- CdO [Pm-3m]: HSE06 V/N 12 A^3/atom [measured: CdO (Fm-3m): volume = 12.94 Å³/atom (diffraction)]
- Ni5GaP [P4/mmm, #123], (100) biaxial strain, ε = +1%: LDA V/N 11 A^3/atom
- stannite Cu2HgSnS4: r2SCAN V/N 21 A^3/atom
- Hf4Cu3 [I4/mmm, #139]: r2SCAN V/N 17 A^3/atom
- Cu8Ge [I4/mmm, #139], (001) biaxial strain, ε = -0.5%: r2SCAN V/N 12 A^3/atom
- Cr2NbVO8 [P2/m, #10]: MACE-MPA-0 (machine-learned potential) V/N 11 A^3/atom
- In2GeS [Pmn2_1, #31]: PET-OMat-S (machine-learned potential) V/N 29 A^3/atom
- Ce2TiO6 [P-3m1, #164]: PBEsol V/N 12 A^3/atom